Crystal	Symmetry	Case	observed	Functional	Remark	V/N [Å3/atom]
CuCNS	P63mc	+1% biaxial strain parallel to (10-10)	unstrained CuCNS (Pbca): volume = 16.53 Å³/atom (diffraction)	optPBE-vdW	-	17.9
scandium palladium gallium germanide (Sc3PdGa3Ge2)	P-62m	-	-	r2SCAN	-	17.4
Cd2Sn2As2BiSb	C2	uniaxially strained by -1.2% along [100]	-	r2SCAN	-	32.1
rubidium magnesium antimonide (RbMg4Sb3)	R-3m	-	-	r2SCAN+D4	-	31.1
ZnNb2B6	P6/mmm	-	-	LDA	-	8.8
MgTiZn	P4/nmm	-	-	MACE-MPA-0 (machine-learned potential)	doubtful: it relaxed to a cell whose proportions differ from the given one's by over 8%	17.6
MgIn2Se4	I-4	-	-	vdW-DF3-opt2	-	28.3
cesium lithium silver bromide (CsLiAg2Br4)	I222	-	-	BLYP	-	35.1
tetragonal SrTiO3	I4/mcm	uniaxially strained by +1% along [100]	unstrained SrTiO3 (I4/mcm): volume = 11.84 Å³/atom (diffraction)	PBEsol	-	11.8
lanthanum yttrium iron silicide (LaY2Fe3Si6)	C2/m	-	-	r2SCAN	-	16.9
francium rubidium tantalum oxide (FrRb2TaO4)	I-42m	-	-	LDA	-	22.1
Be2SnSiAs4	I-4	-0.8% biaxial strain parallel to (110)	-	vdW-DF-cx	-	20.4
Rh-Ni-Ag compound RhNi2Ag3	P4/mmm	-	-	HISS	doubtful	15.5
YAl2CNO	R-3m	-	-	PBEsol	-	12.1
Rh-In compound Rh2In3	P-3m1	at 16 GPa	-	PET-OMat-S (machine-learned potential)	-	17.7
CsAsS2	Cm	-	-	PBEsol	-	24.9
ordered Hf0.5Zr1.5Pd	P4mm	at 2 GPa	-	SevenNet-0 (machine-learned potential)	-	19.8
beryllium selenide (BeSe)	P4/nmm	uniaxially strained by -1% along [100]	-	r2SCAN+D3(BJ)	-	18.3
Bi3S3O2	I4/mmm	uniaxially strained by +1.5% along [100]	unstrained Bi3S3O2 (I4/mmm): volume = 20.31 Å³/atom (diffraction)	HSE06+D3(BJ)	-	19.9
Ga2Al2As3Sb	C2	-3% biaxial strain parallel to (001)	-	PET-OMAD-S+D3(BJ) (machine-learned potential)	-	22.7
Rb2PdF3Cl	Amm2	-	-	r2SCAN	-	22.4
InAl3N3As	R3m	-	-	PBEsol	-	14.2
Y3Sb2Se	C2/m	-	-	PBEsol	-	26.8
2H-AgAlO2	-	-	volume = 11.09 Å³/atom (diffraction)	r2SCAN	-	11.0